crystal	space group	case	theory	remark	work function [eV]	experimental value
NiSi	Pnma	(111) surface, outer planes as cut: Ni/Ni/Si/Ni at depths of 0.0/0.3/1.0/1.2 Å, axes: 5.2 × 3.4 × 5.6 Å	RPBE//rev-vdW-DF2	not checked against measurements	4.3	NiSi (Pnma): work function 4.82 eV
Si2Zr	Cmcm	(130) surface, outer planes as cut: Si/Si/ZrSi/Si at depths of 0.0/1.5/1.7/2.7 Å, axes: 3.7 × 14.8 × 3.7 Å	rev-vdW-DF2	not checked against measurements; the surface reconstructs far from this termination	4.5	Si2Zr (Cmcm): work function 3.8 eV (298 K)
ScSi	Cmcm	(130) surface, outer planes as cut: Sc/Sc/Si/Si at depths of 0.0/0.4/0.8/2.1 Å, axes: 4.0 × 9.9 × 3.7 Å	RPBE//rev-vdW-DF2	not checked against measurements	3.3	-
SiTi	Pnma	(201) surface, outer planes as cut: Ti/Ti/TiSi/Si at depths of 0.0/0.1/0.7/1.3 Å, axes: 6.5 × 3.6 × 5.0 Å	rev-vdW-DF2	not checked against measurements	3.7	-
Al	Fm-3m	(7 -1 1) free surface, unreconstructed (100) vicinal	PBEsol	not checked against measurements	4.3	-
one layer of pseudomorphic Ir on Cu(111)	-	-	RPBE	the added element's arrangement is assumed	5.5	-
PdAl	P213	(100) surface, outer planes as cut: AlPd/AlPd/Pd/Al at depths of 0.0/1.0/2.4/2.5 Å	r2SCAN+rVV10//rev-vdW-DF2	not checked against measurements	4.4	-
IrSi	Pnma	(201) surface, outer planes as cut: Si/Si/Ir/IrSi at depths of 0.0/0.4/0.7/0.9 Å, axes: 5.6 × 3.3 × 6.3 Å	rev-vdW-DF2	not checked against measurements	4.9	IrSi (Pnma): work function 5.08 eV (photoemission in UHV)